EAM (force field) gives tetragonal Al2Co3W (space group P4/mmm, No. 123) (remark: doubtful: it relaxed to a cell whose proportions differ from the given one's by over 8%) an average volume per atom of 13.9 Å^3/atom. MACE-MPA-0 (machine-learned potential) gives ε-InAu3 (-1.5% biaxial strain in the (001) plane) an average volume per atom of 18.9 Å^3/atom. Experiment gives unstrained InAu3 (Pmmn) a volume of 17.98 Å³/atom (diffraction).